1. SiGe (Cm): DFT-PBEsol mean atomic volume 21.3 A^3/atom
2. Fe2B2Si (Cmcm): DFT-PBE mean atomic volume 9.2 A^3/atom
3. TaMo3S6Se2 (Pm), -1% biaxial strain in the (001) plane: GFN1-xTB (tight binding) mean atomic volume 17.6 A^3/atom
4. LiZnNbO4 (P4_122), +0.8% [001] uniaxial strain: DFT-PBEsol mean atomic volume 11.0 A^3/atom [expt.: unstrained LiZnNbO4 (P4122): volume = 11.07 Å³/atom (293 K, diffraction)]
5. hexagonal BN, -1.5% [1-100] uniaxial strain: DFT (LDA) mean atomic volume 8.7 A^3/atom [expt.: unstrained BN (P63/mmc): volume = 9.04 Å³/atom (diffraction)]
6. Mg3ZnO4 (P4/mmm): r2SCAN+D4 mean atomic volume 9.3 A^3/atom
7. Ge2N2O (Cmc2_1), +2.4% [001] uniaxial strain: PET-OMat-S (machine-learned potential) mean atomic volume 14.5 A^3/atom [expt.: unstrained Ge2N2O (Cmc21): volume = 13.68 Å³/atom (diffraction)]
8. RhCuAl2 (P4mm): PET-MAD-S 1.6 (machine-learned potential) mean atomic volume 13.6 A^3/atom
9. Sr2TiVO6 (P4/mmm): MACE-MPA-0 (machine-learned potential) mean atomic volume 12.2 A^3/atom
10. Bi4SSeTe4 (C2/m), at 6 GPa: GFN1-xTB (tight binding) mean atomic volume 25.9 A^3/atom
11. BaSrTi2O6 (Fm-3m): DFT-PBEsol mean atomic volume 12.2 A^3/atom
12. Pb2SnHfO6 (P4/mmm): DFT-PBE mean atomic volume 14.2 A^3/atom